Relaxed structures from a DFT study of interstitial K in HfZrO4 (Cmmm)

They can include metastable forms and reference structures, such as a clean host or a free molecule. Learned potentials proposed many of the starting structures, and made any amorphous part.

A periodic cell (Hf12KO48Zr12, charge -3), relaxed in HSE06 with forces of up to 0.11 eV/Å left:
73
Lattice="6.855 -6.8707 0 -6.855 -6.8707 0 0 0 -9.7154" pbc="T T T"
O 1.338 -10.216 -9.68
Hf 3.475 -10.14 -9.711
O -4.755 -6.927 -9.692
Hf 0.003 -6.916 -9.694
O 2.126 -6.833 -9.664
O -1.325 -3.374 -9.7
O 1.374 -3.334 -9.68
O -0.012 -12.419 -8.113
Zr -0.007 -10.352 -8.098
O -3.347 -8.895 -8.092
O 3.444 -8.854 -8.094
O 0.011 -8.22 -8.081
Zr -3.406 -6.75 -8.098
Zr 3.52 -6.75 -8.093
O 0.005 -5.549 -8.095
O -3.419 -4.692 -8.105
O 3.486 -4.684 -8.095
Zr 0.005 -3.462 -8.087
O -0.027 -1.326 -8.09
O -1.305 -10.262 -6.45
O 1.332 -10.264 -6.523
Hf -3.441 -10.181 -6.471
Hf 3.46 -10.154 -6.488
Hf -6.804 -6.911 -6.468
O -4.752 -6.891 -6.506
Hf -0.018 -6.902 -6.485
O -2.061 -6.85 -6.462
O 2.103 -6.782 -6.544
O -1.338 -3.363 -6.503
O 1.378 -3.349 -6.511
O 4.774 -6.833 -6.431
O -3.502 -4.791 -5.108
O 0.095 -12.357 -4.926
Zr 0.053 -10.238 -4.88
O 3.295 -8.901 -4.934
Zr 3.312 -6.757 -4.894
O 0.106 -5.581 -4.923
O 3.439 -4.71 -4.927
O -3.396 -8.961 -4.825
O 0.111 -8.186 -4.838
Zr -3.416 -6.794 -4.75
Zr 0.035 -3.476 -4.751
O 0.012 -1.261 -4.839
K -1.776 -1.896 -3.405
Hf 0.07 -13.494 -3.229
O 1.348 -10.48 -3.229
Hf -3.37 -10.29 -3.232
O -1.266 -10.339 -3.241
O -4.861 -7.122 -3.222
O -1.966 -7.149 -3.24
Hf -0.005 -6.753 -3.223
O 2.103 -6.819 -3.224
O 4.743 -6.517 -3.238
O -1.399 -4.214 -3.16
Hf -3.479 -4.041 -3.219
O 1.486 -3.696 -3.215
Zr -3.401 -6.791 -1.715
Zr 0.037 -3.481 -1.723
O -0.091 -1.27 -1.682
Zr 0.038 -10.245 -1.594
O -3.389 -8.966 -1.645
O 3.44 -8.936 -1.623
O 0.101 -8.195 -1.637
Zr 3.379 -6.783 -1.59
O 0.099 -12.365 -1.537
O 0.134 -5.595 -1.522
O 3.457 -4.722 -1.54
O -3.542 -4.798 -1.33
O -1.308 -10.256 -0.021
Hf -3.445 -10.187 0
O -2.049 -6.854 -0.008
O 4.784 -6.83 -0.022
Hf 0.05 -0.074 -0.012

A periodic cell (Hf12KO48Zr12, net moment 1 μB), relaxed in HSE06:
73
Lattice="6.855 -6.8707 0 -6.855 -6.8707 0 0 0 -9.7154" pbc="T T T"
Hf -6.785 -6.89 -9.705
Hf 3.379 -3.419 -9.709
O -1.37 -10.331 -9.599
O -2.1 -6.778 -9.632
O 4.83 -6.846 -9.589
O -1.303 -3.531 -9.629
O 0.101 -12.411 -8.109
Zr 0.113 -10.301 -8.129
O -3.448 -8.965 -8.12
O 3.403 -8.98 -8.145
O 0.047 -8.2 -8.145
Zr 3.343 -6.878 -8.136
Zr -3.472 -6.844 -8.089
O 0.056 -5.557 -8.058
O -3.461 -4.75 -8.057
O 3.353 -4.765 -8.11
Zr 0.072 -3.463 -8.089
O 0.048 -1.343 -8.118
Hf -3.341 -10.296 -6.508
O -1.277 -10.276 -6.522
O 1.376 -10.237 -6.48
Hf 3.471 -10.231 -6.49
O -2.101 -6.955 -6.492
O -4.79 -6.892 -6.479
Hf -0.017 -6.946 -6.491
O 2.076 -6.943 -6.482
O 4.731 -6.902 -6.52
Hf 6.795 -6.88 -6.507
O -1.3 -3.352 -6.491
O 1.389 -3.416 -6.479
O -0.01 -5.502 -4.979
O -3.393 -4.805 -4.978
O 0.001 -12.412 -4.923
Zr 0.069 -10.302 -4.859
O -3.439 -8.996 -4.852
Zr -3.476 -6.924 -4.897
Zr 3.38 -6.873 -4.863
O 3.454 -4.763 -4.925
Zr 0.076 -3.383 -4.898
O 0.041 -1.311 -4.852
O 3.379 -9.018 -4.744
O 0.07 -8.161 -4.744
O 4.827 -6.865 -3.359
O 1.334 -10.578 -3.271
O -1.37 -10.317 -3.346
Hf -6.781 -6.805 -3.277
O -2.114 -6.705 -3.326
Hf -0.064 -6.619 -3.298
O 2.112 -6.589 -3.279
Hf -3.335 -3.686 -3.296
O -1.287 -3.605 -3.329
Hf 3.376 -3.504 -3.275
O -4.725 -6.866 -3.214
O 1.32 -3.44 -3.211
K 1.73 -8.584 -2.118
O -3.377 -8.998 -1.655
O -0.031 -1.306 -1.653
O -0.14 -12.44 -1.604
Zr -0.317 -10.384 -1.611
O 3.897 -9.088 -1.614
O -0.438 -8.102 -1.611
Zr -3.285 -6.939 -1.613
Zr 3.779 -6.799 -1.619
O -0.015 -5.477 -1.591
O -3.392 -4.831 -1.592
O 3.599 -4.728 -1.605
Zr -0.124 -3.368 -1.613
O 1.319 -10.247 -0.145
O -4.722 -6.897 -0.06
O 2.131 -6.93 -0.141
O 1.318 -3.409 -0.062
Hf -0.015 -6.837 -0.018
Hf -3.385 -3.473 -0.018

A periodic cell (Hf12KO48Zr12, charge -1), relaxed in HSE06 with forces of up to 0.14 eV/Å left:
73
Lattice="6.855 -6.8707 0 -6.855 -6.8707 0 0 0 -9.7154" pbc="T T T"
Hf -3.414 -10.259 -9.702
O -1.323 -10.266 -9.655
O -2.089 -6.937 -9.683
O 4.777 -6.924 -9.653
O -1.314 -3.367 -9.676
Hf 0 -0.055 -9.695
O 0.076 -12.428 -8.096
Zr 0.072 -10.322 -8.09
O 3.381 -8.964 -8.093
O -3.447 -8.946 -8.102
O 0.072 -8.214 -8.101
Zr 3.379 -6.857 -8.104
Zr -3.446 -6.813 -8.096
O 0.029 -5.564 -8.095
O -3.432 -4.744 -8.093
O 3.377 -4.75 -8.098
Zr 0.044 -3.495 -8.093
O 0.043 -1.362 -8.094
Hf -3.397 -10.254 -6.498
O -1.321 -10.249 -6.535
Hf 3.442 -10.246 -6.454
O -4.755 -6.91 -6.458
O -2.087 -6.95 -6.513
Hf 0.012 -6.937 -6.458
O 4.772 -6.915 -6.535
O -1.314 -3.362 -6.505
O 1.355 -3.393 -6.459
Hf 0.007 -0.051 -6.493
O 1.343 -10.249 -6.418
O 2.114 -6.925 -6.426
O -0.11 -12.424 -4.968
O -0.028 -5.454 -4.998
O -3.368 -4.849 -4.988
O 3.557 -4.759 -4.97
Zr -3.383 -6.956 -4.876
Zr 3.529 -6.84 -4.858
Zr -0.007 -3.347 -4.878
Zr -0.068 -10.336 -4.838
O -3.426 -9.023 -4.798
O 3.509 -9.045 -4.781
O -0.066 -8.113 -4.772
O 0.016 -1.286 -4.797
Hf -0.044 -6.499 -3.255
Hf 0.081 -13.553 -3.239
O 1.336 -10.876 -3.234
O -1.385 -10.383 -3.242
K 1.724 -8.592 -3.204
O -4.722 -6.847 -3.241
O 4.836 -6.801 -3.244
O -2.114 -6.699 -3.239
O 2.12 -6.311 -3.25
Hf -3.359 -3.808 -3.227
O -1.288 -3.61 -3.245
Hf 3.372 -3.623 -3.242
O 1.32 -3.462 -3.234
O 3.546 -9.065 -1.694
O -3.415 -9.021 -1.681
O -0.085 -8.131 -1.687
O 0.02 -1.284 -1.68
Zr -0.09 -10.34 -1.621
Zr -3.388 -6.962 -1.599
Zr 3.539 -6.84 -1.637
Zr -0.026 -3.351 -1.604
O -0.11 -12.421 -1.509
O -0.032 -5.459 -1.492
O -3.375 -4.853 -1.483
O 3.564 -4.755 -1.514
O 1.337 -10.251 -0.059
O 2.113 -6.931 -0.067
Hf 3.44 -10.245 -0.017
O -4.754 -6.914 -0.019
Hf 0.011 -6.93 -0.023
O 1.348 -3.397 -0.02

A periodic cell (Hf12KO48Zr12, charge -1), relaxed in HSE06:
73
Lattice="6.855 -6.8707 0 -6.855 -6.8707 0 0 0 -9.7154" pbc="T T T"
Hf -3.39 -10.267 -9.702
O -1.327 -10.249 -9.675
O -2.092 -6.942 -9.689
O 4.781 -6.932 -9.673
O -1.311 -3.367 -9.69
Hf -0.012 -0.04 -9.701
O 0.04 -12.42 -8.097
Zr 0.057 -10.317 -8.097
O -3.447 -8.955 -8.098
O 3.416 -8.97 -8.097
O 0.037 -8.209 -8.098
Zr 3.395 -6.862 -8.099
Zr -3.429 -6.831 -8.096
O 0.018 -5.554 -8.093
O -3.42 -4.754 -8.093
O 3.413 -4.759 -8.099
Zr 0.026 -3.477 -8.096
O 0.044 -1.353 -8.096
Hf -3.384 -10.27 -6.494
Hf 3.432 -10.253 -6.463
O -1.323 -10.244 -6.516
O -2.091 -6.952 -6.498
O -4.758 -6.911 -6.467
Hf 0.02 -6.927 -6.467
O 4.774 -6.932 -6.514
O -1.312 -3.355 -6.498
O 1.354 -3.394 -6.467
Hf -0.017 -0.038 -6.493
O 1.354 -10.234 -6.449
O 2.099 -6.939 -6.449
O -0.038 -12.413 -4.964
O -0.05 -5.451 -4.992
O -3.353 -4.854 -4.988
O 3.493 -4.766 -4.966
Zr -3.42 -6.969 -4.889
Zr 0.019 -3.338 -4.888
Zr -0.041 -10.33 -4.811
O 3.497 -9.077 -4.76
O -3.414 -9.023 -4.8
O -0.045 -8.096 -4.758
Zr 3.494 -6.85 -4.814
O 0.009 -1.285 -4.799
Hf 0.07 -13.555 -3.241
O 1.396 -10.881 -3.241
O -1.415 -10.5 -3.245
K 1.726 -8.589 -3.18
O -4.721 -6.864 -3.237
O -2.13 -6.673 -3.243
O 4.866 -6.683 -3.246
Hf -0.095 -6.47 -3.246
O 2.057 -6.299 -3.25
Hf -3.306 -3.837 -3.236
O -1.272 -3.635 -3.242
Hf 3.383 -3.623 -3.243
O 1.318 -3.445 -3.238
Zr -0.058 -10.334 -1.663
O 3.54 -9.088 -1.707
O -3.409 -9.023 -1.681
O -0.086 -8.098 -1.704
Zr 3.512 -6.841 -1.662
O 0.01 -1.285 -1.68
Zr -3.412 -6.971 -1.59
Zr 0.011 -3.339 -1.588
O -0.047 -12.415 -1.517
O -0.044 -5.452 -1.493
O -3.356 -4.859 -1.49
O 3.494 -4.764 -1.517
Hf 3.434 -10.257 -0.011
O 1.353 -10.235 -0.037
O 2.1 -6.951 -0.039
O -4.754 -6.914 -0.013
Hf 0.018 -6.922 -0.014
O 1.352 -3.395 -0.012

A periodic cell (Hf12KO48Zr12, charge -3, net moment 2 μB), relaxed in HSE06 with forces of up to 0.10 eV/Å left:
73
Lattice="6.855 -6.8707 0 -6.855 -6.8707 0 0 0 -9.7154" pbc="T T T"
O 1.334 -10.263 -9.668
Hf -3.435 -10.174 -9.711
Hf 3.462 -10.148 -9.708
O -4.747 -6.91 -9.687
Hf -0.013 -6.897 -9.703
O -1.343 -3.437 -9.682
O 2.107 -6.768 -9.645
O 1.384 -3.362 -9.625
O 0.002 -12.428 -8.086
Zr -0.01 -10.358 -8.097
O -3.339 -8.895 -8.089
O 3.455 -8.851 -8.099
O 0.014 -8.227 -8.104
Zr -3.41 -6.744 -8.093
Zr 3.521 -6.741 -8.092
O -0.001 -5.558 -8.092
O -3.434 -4.694 -8.089
O 3.505 -4.678 -8.093
Zr -0.011 -3.457 -8.117
O -0.044 -1.335 -8.097
O -1.311 -10.277 -6.451
Hf -3.434 -10.185 -6.474
O 1.33 -10.231 -6.522
Hf 3.457 -10.142 -6.487
O -4.753 -6.938 -6.503
Hf 0.004 -6.922 -6.5
O -2.047 -6.847 -6.466
O 2.124 -6.804 -6.533
O -1.326 -3.399 -6.462
O 1.364 -3.376 -6.505
Hf 0.051 -0.074 -6.453
O 4.787 -6.816 -6.447
O -3.568 -4.801 -5.15
O 0.106 -12.379 -4.931
Zr 0.052 -10.268 -4.881
O 3.384 -8.918 -4.899
O 0.108 -8.212 -4.852
Zr 3.369 -6.767 -4.882
O 0.145 -5.613 -4.928
O 3.426 -4.705 -4.924
O -3.378 -8.961 -4.837
Zr -3.395 -6.793 -4.764
Zr 0.051 -3.52 -4.817
O -0.068 -1.296 -4.805
O -1.405 -4.143 -3.363
Hf -3.469 -4.06 -3.264
O 1.461 -3.542 -3.295
Hf 0.075 -13.519 -3.221
O 1.358 -10.46 -3.244
Hf -3.363 -10.271 -3.24
O -1.265 -10.329 -3.236
O -1.967 -7.173 -3.236
O -4.845 -7.107 -3.248
Hf 0.006 -6.815 -3.24
O 2.109 -6.826 -3.233
O 4.743 -6.465 -3.232
K -1.82 -1.866 -3.152
Zr -3.399 -6.793 -1.722
Zr 0.069 -3.491 -1.688
O -0.017 -1.251 -1.659
Zr 0.061 -10.254 -1.596
O -3.402 -8.957 -1.642
O 0.121 -8.204 -1.626
Zr 3.338 -6.743 -1.569
O 0.077 -5.609 -1.569
O 3.409 -4.689 -1.554
O 0.106 -12.36 -1.544
O 3.327 -8.872 -1.524
O -3.512 -4.786 -1.371
O -1.307 -10.269 -0.03
Hf -6.8 -6.924 -0.006
O -2.06 -6.854 -0.009
O 4.783 -6.805 -0.034

A periodic cell (Hf12KO48Zr12, charge +1), relaxed in DD-RSH-CAM with forces of up to 0.13 eV/Å left:
73
Lattice="6.855 -6.8707 0 -6.855 -6.8707 0 0 0 -9.7154" pbc="T T T"
Hf -3.468 -10.251 -9.69
Hf -6.792 -6.926 -9.691
O -2.106 -6.814 -9.664
O -1.296 -3.493 -9.665
O -1.354 -10.336 -9.639
O 4.804 -6.841 -9.64
O 0.079 -12.42 -8.115
Zr 0.094 -10.304 -8.11
O -3.432 -8.957 -8.109
O 3.4 -8.971 -8.13
O 0.054 -8.208 -8.129
Zr 3.36 -6.875 -8.109
Zr -3.44 -6.823 -8.09
O 0.046 -5.572 -8.07
O 3.373 -4.76 -8.115
O -3.449 -4.736 -8.07
Zr 0.038 -3.484 -8.087
O 0.028 -1.351 -8.11
Hf -3.359 -10.299 -6.508
O -1.282 -10.281 -6.522
O 1.355 -10.263 -6.474
Hf 3.452 -10.236 -6.488
O -4.773 -6.884 -6.484
O -2.095 -6.937 -6.486
Hf 0.001 -6.941 -6.487
O 2.097 -6.916 -6.473
O 4.736 -6.898 -6.52
Hf 6.813 -6.881 -6.507
O -1.307 -3.371 -6.486
O 1.371 -3.424 -6.484
O -0.016 -5.51 -4.959
O -3.383 -4.8 -4.962
O -0.027 -12.432 -4.917
O -3.428 -8.988 -4.854
Zr -3.476 -6.917 -4.902
Zr 3.408 -6.85 -4.851
O 3.479 -4.747 -4.916
Zr 0.074 -3.392 -4.902
O 0.028 -1.321 -4.854
Zr 0.046 -10.329 -4.85
O 3.38 -9.016 -4.734
O 0.072 -8.163 -4.734
O 1.3 -10.633 -3.272
O -1.354 -10.325 -3.293
O 4.808 -6.853 -3.294
Hf -6.797 -6.841 -3.28
O -2.133 -6.704 -3.297
Hf -0.117 -6.623 -3.288
O 2.159 -6.549 -3.264
Hf -3.288 -3.688 -3.292
O -1.27 -3.604 -3.298
Hf 3.394 -3.467 -3.28
O -4.739 -6.86 -3.23
O 1.338 -3.447 -3.23
K 1.724 -8.593 -2.372
O -0.158 -12.462 -1.595
Zr -0.261 -10.454 -1.587
O 3.803 -9.055 -1.616
O -3.396 -8.986 -1.647
O -0.352 -8.122 -1.616
Zr -3.356 -6.92 -1.605
Zr 3.708 -6.725 -1.593
O -0.008 -5.494 -1.587
O -3.393 -4.814 -1.588
O 3.614 -4.715 -1.594
Zr -0.049 -3.387 -1.607
O -0.007 -1.322 -1.647
O 1.308 -10.248 -0.151
O 2.144 -6.929 -0.149
O -4.736 -6.891 -0.035
Hf -0.018 -6.878 -0.029
Hf -3.384 -3.429 -0.031
O 1.331 -3.418 -0.035

A periodic cell (Hf12KO48Zr12, charge -1), relaxed in DD-RSH-CAM with forces of up to 0.10 eV/Å left:
73
Lattice="6.855 -6.8707 0 -6.855 -6.8707 0 0 0 -9.7154" pbc="T T T"
Hf -6.805 -6.888 -9.703
O -2.114 -6.792 -9.656
O -1.28 -3.526 -9.652
O 4.841 -6.834 -9.566
O -1.412 -10.341 -9.541
Zr 0.092 -10.307 -8.155
O 0.102 -12.42 -8.106
O -3.46 -8.961 -8.107
O 3.451 -8.983 -8.128
O 0.014 -8.193 -8.134
Zr -3.453 -6.86 -8.088
Zr 3.361 -6.877 -8.145
O 0.028 -5.555 -8.055
O -3.421 -4.76 -8.052
O 3.34 -4.764 -8.106
Zr 0.054 -3.454 -8.087
O 0.047 -1.341 -8.106
Hf -3.341 -10.305 -6.509
O -1.289 -10.292 -6.511
O 1.375 -10.243 -6.483
Hf 3.454 -10.248 -6.492
O -2.104 -6.953 -6.486
O -4.778 -6.875 -6.481
Hf -0.01 -6.94 -6.498
O 2.076 -6.943 -6.487
O 4.738 -6.878 -6.518
Hf 6.799 -6.869 -6.504
O -1.296 -3.356 -6.485
O 1.373 -3.429 -6.482
O -0.036 -5.504 -4.969
O -3.356 -4.808 -4.964
O 0.008 -12.425 -4.916
Zr 0.056 -10.309 -4.854
O -3.456 -8.986 -4.868
Zr -3.477 -6.927 -4.895
Zr 3.384 -6.859 -4.869
O 3.429 -4.756 -4.92
Zr 0.08 -3.381 -4.896
O 0.043 -1.314 -4.862
O 3.405 -9.016 -4.754
O 0.049 -8.158 -4.753
O -1.4 -10.332 -3.396
O 4.83 -6.867 -3.377
Hf 0.053 -13.686 -3.274
O 1.376 -10.569 -3.345
O -2.127 -6.733 -3.304
Hf -0.083 -6.631 -3.305
O 2.083 -6.611 -3.338
Hf -3.307 -3.669 -3.294
O -1.267 -3.597 -3.311
Hf 3.415 -3.487 -3.26
O -4.734 -6.872 -3.229
O 1.32 -3.421 -3.229
K 1.733 -8.59 -2.177
O -0.039 -12.444 -1.604
Zr -0.26 -10.388 -1.6
O 3.867 -9.118 -1.613
O -3.404 -8.977 -1.649
O -0.396 -8.101 -1.595
Zr -3.339 -6.924 -1.608
Zr 3.754 -6.791 -1.625
O -0.002 -5.488 -1.6
O -3.406 -4.829 -1.598
O 3.455 -4.72 -1.609
Zr -0.059 -3.381 -1.61
O -0.038 -1.31 -1.648
O 1.385 -10.222 -0.05
O 2.1 -6.941 -0.086
O -4.728 -6.895 -0.037
Hf -0.012 -6.841 -0.012
Hf -3.374 -3.469 -0.009
O 1.315 -3.398 -0.038
Hf 3.409 -3.426 -0.007

A periodic cell (Hf12KO48Zr12, charge -2, net moment 1 μB), relaxed in DD-RSH-CAM with forces of up to 0.11 eV/Å left:
73
Lattice="6.855 -6.8707 0 -6.855 -6.8707 0 0 0 -9.7154" pbc="T T T"
Hf 3.366 -10.199 -9.688
Hf -0.094 -6.882 -9.708
O -4.781 -6.8 -9.685
O 1.269 -10.388 -9.637
O 2.025 -6.672 -9.579
O 1.37 -3.423 -9.574
Zr -0.111 -3.432 -8.162
O -0.078 -12.424 -8.057
Zr -0.086 -10.343 -8.092
O -3.402 -8.91 -8.096
O 3.434 -8.861 -8.114
O -0.031 -8.219 -8.127
Zr -3.444 -6.755 -8.091
Zr 3.486 -6.755 -8.088
O -0.093 -5.54 -8.102
O -3.445 -4.682 -8.077
O 3.509 -4.689 -8.097
O -0.074 -1.32 -8.131
O -1.366 -10.289 -6.452
Hf -3.491 -10.232 -6.481
O 1.281 -10.21 -6.516
Hf 3.383 -10.115 -6.492
O -4.798 -6.937 -6.512
O -2.075 -6.867 -6.494
Hf -0.008 -6.899 -6.511
O 2.111 -6.851 -6.508
O 4.755 -6.851 -6.456
O -1.371 -3.382 -6.504
O 1.285 -3.415 -6.533
Hf 0.014 -0.068 -6.481
O -3.565 -4.813 -5.227
O 0.044 -12.399 -4.928
Zr -0.029 -10.285 -4.884
O -3.413 -8.973 -4.873
O 0.051 -8.222 -4.879
O 0.032 -5.593 -4.917
O 3.393 -4.728 -4.891
Zr -0.039 -3.482 -4.91
O 3.469 -8.998 -4.79
Zr -3.407 -6.792 -4.798
Zr 3.436 -6.841 -4.84
O -0.167 -1.336 -4.79
Hf -3.481 -4.005 -3.389
O -1.371 -3.895 -3.406
O 1.349 -3.395 -3.376
Hf 0.033 -13.595 -3.263
O 1.331 -10.46 -3.285
Hf -3.397 -10.239 -3.269
O -4.866 -7.068 -3.308
Hf -0.023 -6.885 -3.268
O 2.073 -6.844 -3.28
O -1.31 -10.295 -3.228
O -2.009 -7.148 -3.224
O 4.713 -6.607 -3.246
K 4.943 -8.757 -2.441
Zr -3.464 -6.754 -1.747
O 0.038 -12.364 -1.611
Zr 0.089 -10.263 -1.611
O -3.494 -8.948 -1.639
O 0.063 -8.213 -1.609
O 0.09 -5.628 -1.623
O 3.31 -4.667 -1.604
Zr 0.264 -3.523 -1.636
O 0.148 -1.246 -1.614
Zr 3.137 -6.708 -1.532
O -3.471 -4.716 -1.487
O 2.972 -8.801 -1.328
O -1.334 -10.273 -0.054
O 4.706 -6.83 -0.105
O -1.36 -3.372 -0.101
Hf -3.418 -10.175 0
Hf -6.834 -6.856 -0.028
O -2.125 -6.835 -0.034

A periodic cell (Hf12KO48Zr12, charge -3), relaxed in DD-RSH-CAM with forces of up to 0.18 eV/Å left:
73
Lattice="6.855 -6.8707 0 -6.855 -6.8707 0 0 0 -9.7154" pbc="T T T"
O 1.336 -10.222 -9.683
Hf 3.481 -10.146 -9.709
O -4.756 -6.918 -9.692
Hf -0.002 -6.902 -9.695
O 2.125 -6.823 -9.673
O -1.32 -3.38 -9.692
O 1.377 -3.346 -9.678
O -0.007 -12.411 -8.112
Zr 0.002 -10.341 -8.097
O -3.353 -8.9 -8.093
O 3.441 -8.859 -8.096
O 0.013 -8.209 -8.082
Zr -3.414 -6.755 -8.098
Zr 3.506 -6.753 -8.095
O 0.007 -5.546 -8.094
O -3.42 -4.694 -8.104
O 3.484 -4.686 -8.095
Zr 0.008 -3.453 -8.087
O -0.02 -1.315 -8.091
O -1.298 -10.261 -6.455
O 1.33 -10.264 -6.517
Hf -3.44 -10.186 -6.472
Hf 3.466 -10.159 -6.491
Hf -6.809 -6.901 -6.469
O -4.752 -6.886 -6.504
Hf -0.022 -6.891 -6.485
O -2.066 -6.846 -6.467
O 2.103 -6.777 -6.535
O -1.333 -3.369 -6.511
O 1.382 -3.354 -6.515
O 4.767 -6.821 -6.445
O -3.496 -4.79 -5.104
O 3.323 -8.894 -4.951
O 0.092 -12.36 -4.917
Zr 0.05 -10.244 -4.881
O 0.103 -8.193 -4.85
Zr 3.321 -6.753 -4.897
O 0.093 -5.591 -4.904
O 3.447 -4.71 -4.924
O -3.395 -8.965 -4.828
Zr -3.414 -6.792 -4.753
O -0.003 -1.253 -4.845
Zr 0.041 -3.48 -4.742
K -1.783 -1.898 -3.394
Hf 0.07 -13.511 -3.23
O 1.347 -10.473 -3.23
Hf -3.368 -10.287 -3.232
O -1.259 -10.33 -3.239
O -4.859 -7.116 -3.225
O -1.971 -7.141 -3.24
Hf 0 -6.788 -3.224
O 2.111 -6.826 -3.229
O 4.737 -6.529 -3.237
O -1.409 -4.193 -3.157
Hf -3.483 -4.05 -3.216
O 1.493 -3.703 -3.212
Zr -3.403 -6.792 -1.714
Zr 0.04 -3.486 -1.731
O -0.09 -1.265 -1.672
Zr 0.038 -10.25 -1.591
O -3.39 -8.971 -1.642
O 3.446 -8.933 -1.604
O 0.094 -8.201 -1.624
Zr 3.382 -6.78 -1.591
O 0.095 -12.368 -1.55
O 0.119 -5.605 -1.544
O 3.464 -4.722 -1.544
O -3.536 -4.8 -1.333
O -1.3 -10.258 -0.017
Hf -3.444 -10.194 0
O -2.056 -6.851 -0.004
O 4.776 -6.824 -0.015
Hf 0.045 -0.06 -0.01

A periodic cell (Hf12KO48Zr12, net moment 1 μB), relaxed in DD-RSH-CAM with forces of up to 0.14 eV/Å left:
73
Lattice="6.855 -6.8707 0 -6.855 -6.8707 0 0 0 -9.7154" pbc="T T T"
Hf -6.8 -6.894 -9.696
O -2.115 -6.789 -9.655
Hf 3.382 -3.421 -9.711
O -1.356 -10.34 -9.63
O 4.831 -6.846 -9.587
O -1.285 -3.525 -9.648
O 0.088 -12.409 -8.109
Zr 0.099 -10.299 -8.122
O -3.433 -8.968 -8.116
O 3.415 -8.99 -8.139
O 0.025 -8.2 -8.138
Zr -3.458 -6.851 -8.09
Zr 3.359 -6.879 -8.139
O 0.027 -5.552 -8.063
O -3.438 -4.757 -8.063
O 3.371 -4.758 -8.112
Zr 0.058 -3.459 -8.088
O 0.043 -1.34 -8.107
Hf -3.351 -10.305 -6.507
O -1.278 -10.287 -6.52
O 1.369 -10.251 -6.484
Hf 3.466 -10.249 -6.492
O -4.777 -6.885 -6.483
O -2.105 -6.94 -6.49
Hf -0.011 -6.929 -6.495
O 2.077 -6.929 -6.491
O 4.739 -6.888 -6.519
Hf 6.804 -6.867 -6.505
O -1.296 -3.364 -6.489
O 1.377 -3.424 -6.483
O -0.026 -5.507 -4.961
O -3.386 -4.799 -4.954
O 0.012 -12.414 -4.909
Zr 0.07 -10.304 -4.859
O -3.426 -8.989 -4.863
Zr -3.471 -6.917 -4.897
Zr 3.379 -6.867 -4.866
O 3.451 -4.751 -4.912
Zr 0.073 -3.389 -4.899
O 0.036 -1.317 -4.866
O 3.397 -9.017 -4.771
O 0.043 -8.168 -4.774
O 4.823 -6.864 -3.369
O 1.332 -10.53 -3.275
O -1.35 -10.324 -3.322
Hf -6.797 -6.834 -3.283
O -2.126 -6.732 -3.309
Hf -0.079 -6.653 -3.3
O 2.096 -6.624 -3.315
Hf -3.317 -3.65 -3.29
O -1.275 -3.583 -3.316
Hf 3.385 -3.479 -3.273
O -4.737 -6.871 -3.228
O 1.327 -3.43 -3.224
K 1.738 -8.57 -2.074
O -0.103 -12.439 -1.612
Zr -0.289 -10.409 -1.607
O 3.882 -9.113 -1.609
O -3.395 -8.986 -1.647
O -0.416 -8.11 -1.6
Zr -3.33 -6.93 -1.614
Zr 3.765 -6.789 -1.627
O -0.009 -5.487 -1.606
O -3.404 -4.828 -1.605
O 3.572 -4.701 -1.615
Zr -0.086 -3.377 -1.616
O -0.02 -1.31 -1.646
O 1.317 -10.258 -0.129
O 2.116 -6.914 -0.104
O -4.732 -6.891 -0.042
Hf -0.027 -6.833 -0.016
Hf -3.366 -3.478 -0.019
O 1.321 -3.412 -0.047

A periodic cell (Hf12KO48Zr12, charge -1), relaxed in DD-RSH-CAM with forces of up to 0.16 eV/Å left:
73
Lattice="6.855 -6.8707 0 -6.855 -6.8707 0 0 0 -9.7154" pbc="T T T"
Hf -3.411 -10.269 -9.697
O -1.322 -10.275 -9.671
O -2.091 -6.93 -9.691
O 4.779 -6.915 -9.665
O -1.313 -3.375 -9.688
Hf 0.002 -0.043 -9.694
O 0.059 -12.423 -8.096
Zr 0.052 -10.313 -8.09
O -3.437 -8.956 -8.1
O 3.395 -8.971 -8.095
O 0.058 -8.207 -8.1
Zr 3.398 -6.866 -8.105
Zr -3.435 -6.826 -8.096
O 0.023 -5.549 -8.096
O -3.425 -4.758 -8.092
O 3.394 -4.757 -8.098
Zr 0.033 -3.481 -8.098
O 0.034 -1.351 -8.094
Hf -3.398 -10.266 -6.501
O -1.324 -10.259 -6.525
Hf 3.434 -10.257 -6.46
O -4.75 -6.906 -6.466
O -2.09 -6.938 -6.501
Hf 0.017 -6.925 -6.466
O 4.77 -6.907 -6.521
O -1.312 -3.37 -6.499
O 1.346 -3.398 -6.467
Hf 0.005 -0.039 -6.495
O 1.339 -10.258 -6.437
O 2.116 -6.912 -6.443
O -0.035 -5.457 -4.981
O -3.364 -4.846 -4.974
O 3.538 -4.749 -4.951
O -0.089 -12.435 -4.949
Zr -3.4 -6.953 -4.88
Zr 3.506 -6.834 -4.853
Zr 0.001 -3.35 -4.882
Zr -0.049 -10.343 -4.835
O 3.489 -9.053 -4.796
O -3.423 -9.017 -4.816
O -0.045 -8.104 -4.79
O 0.015 -1.293 -4.815
Hf 0.07 -13.586 -3.241
O 1.352 -10.868 -3.239
O -1.374 -10.398 -3.241
K 1.722 -8.591 -3.201
O -4.727 -6.857 -3.238
O 4.822 -6.789 -3.244
O -2.126 -6.72 -3.242
Hf -0.054 -6.511 -3.25
O 2.107 -6.321 -3.25
Hf -3.348 -3.797 -3.227
O -1.276 -3.587 -3.24
Hf 3.384 -3.59 -3.241
O 1.324 -3.453 -3.237
O 3.524 -9.072 -1.677
O -3.416 -9.015 -1.662
O -0.066 -8.124 -1.67
O 0.018 -1.292 -1.663
Zr -0.065 -10.348 -1.627
Zr -3.397 -6.958 -1.595
Zr 3.52 -6.832 -1.638
Zr -0.009 -3.354 -1.595
O -0.092 -12.432 -1.529
O -0.034 -5.46 -1.505
O -3.368 -4.852 -1.498
O 3.542 -4.744 -1.532
O 1.335 -10.262 -0.041
Hf 3.435 -10.257 -0.012
O -4.747 -6.91 -0.013
Hf 0.017 -6.919 -0.017
O 2.116 -6.922 -0.049
O 1.347 -3.401 -0.013
